{"formula": "KCu₂AsS₃", "sg": "P1̄, #2", "xc": "HSE", "volume per atom [Å³ per atom]": 21.1}
{"formula": "wurtzite gallium(III) phosphide", "xc": "r2SCAN+rVV10", "volume per atom [Å³ per atom]": 20.1, "observed": "GaP (F-43m): volume 20.24 Å³/atom (diffraction)"}